DFT results

rock-salt yttrium arsenide (Fm-3m, #225), using the YP cell parameters by DFT-r2SCAN → electronic DOS in a window of about ±0.2 eV centered on the Fermi energy 0.089 states/eV per atom
TaMoSe3Te (P3m1) by DFT-PBEsol (remark: doubtful: it includes the strain energy of another functional's geometry) → formation energy per atom -0.61 eV/atom
Ba2ZrHfO6 (Fm-3m, #225) by DFT-PBEsol → formation energy per atom -3.44 eV/atom
CsCl-type TiZn, ε_biax = -0.8% in the (001) plane by PET-MAD-S 1.6 (machine-learned potential) → energy difference ΔE with respect to the unstrained lattice 0.251 meV per atom, average of the two in-plane principal stresses (tension taken as positive) -0.271 GPa
PbSiGe2 (P3m1), at 4.5 GPa by DFT-PBEsol → Fermi-level density of states 0.225 states/eV per atom, Fermi velocity averaged over the Fermi surface 5.005 10⁵ m/s
WZ indium(III) arsenide by DFT (LDA) → frequency of the lowest Γ-point optical mode (negative values denote imaginary frequencies) 39.19 cm⁻¹
YGaO3 (C2/m, #12) by DFT-PBEsol → average Y-site bond length (7 nearest neighbors) 2.305 Å
TiFe5Co6 (P2/m, #10), applied [001]–[010] shear of +2.25% by EAM (force field) → energy difference ΔE with respect to the unstrained lattice 2.247 meV per atom, shear stress τ 2.729 GPa
VMnP (P4/nmm, #129) by DFT-PBE → formation energy per atom -0.69 eV/atom
Sn2Pb3Ge5 (R3m, #160) by PET-OMAD-S (machine-learned potential) → incompressibility 44 GPa
Ti8C5 (R-3m, #166), +3% equibiaxial strain in (0001), other strain components zero by DFT-PBEsol → electronic DOS in a window of about ±0.4 eV centered on the Fermi energy 0.518 states/eV per atom, energy difference ΔE with respect to the unstrained lattice 29.93 meV per atom, average of the two in-plane principal stresses (tension taken as positive) 12.48 GPa
CaGeF4 (P4/nmm, #129) by PET-MAD-S 1.6+D3(BJ) (machine-learned potential) → formation energy per atom -3.17 eV/atom
Ba2ZrSnO6 (Fm-3m, #225) by vdW-DF-C09 (remark: doubtful: it includes the strain energy of another functional's geometry) → formation energy per atom -3.11 eV/atom
Mg3Cu2O5 (Immm, #71) by DFT-PBE → formation energy per atom -1.72 eV/atom
Ce2TaPO8 (Cm, #8) by DFT-PBE → net spin moment 0.17 Bohr magnetons per atom
Co3NiSi4 (R3, #146) by DFT-PBE → crystal density 6.572 g/cm^3, mean NN distance 2.325 Å, a 6.277 Å, lattice parameter c 7.727 Å, average Ni-site bond length (13 nearest neighbors) 2.545 Å
LaAgSb2 (P4/nmm, #129), ε_biax = +2.4% in the (100) plane by DFT-r2SCAN → lattice parameter c 11.33 Å, crystal density 7.368 g/cm^3, mean NN distance 3.051 Å, minimum first-shell distance around Sb 2.883 Å, maximum distance from Sb to its first-shell neighbors 3.495 Å, perpendicular strain ε_⊥ along the (100) normal -1.797 %; vs experimental value: unstrained LaAgSb2 (tetragonal ZrCuSi2-type, P4/nmm): a = 4.391, c = 10.848 Å (powder XRD)
wurtzite beryllia (P63mc, #186), ε_biax = +0.5% in the (0001) plane by DFT (LDA) → calculated min. direct gap 7.930 eV; vs experimental value: unstrained BeO (wurtzite, P63mc): band gap = 10.6 eV
YSc4N5 (R-3m, #166), -0.5% [0001] uniaxial strain by DFT-PBEsol → volume 11.8 Å³/atom
half-Heusler NbCoSb, ε_biax = +2.4% in the (001) plane by DFT-PBEsol (remark: without LO-TO splitting) → highest phonon wavenumber at q = 0 (without LO–TO splitting) 219 cm⁻¹
Ba2TiSnO6 (P4/mmm, #123) by DFT-HSE06 → calculated min. direct gap 4.422 eV
MgCdHfGeO6 (R3) by DFT-PBE → hole effective mass (harmonic mean over directions) 2.124 m_e
Rb2MnF6 (rubidium hexafluoromanganate(IV)) (Fm-3m, #225) by PBE0 → largest single-site spin moment (m_max) 2.879 μ_B
RuSe2 (ruthenium diselenide) (Pnnm, #58), using the FeSe2 cell parameters by PET-MAD-S 1.6 (machine-learned potential) → shear modulus (VRH average) 115.6 GPa, Hill-averaged Young's modulus 298.6 GPa, Poisson's ratio ν_H in the Hill approximation 0.292, polycrystalline P-wave velocity 6.735 km/s, v_t (polycrystal) 3.651 km/s, elastic-constant Debye temperature T_D 476.1 K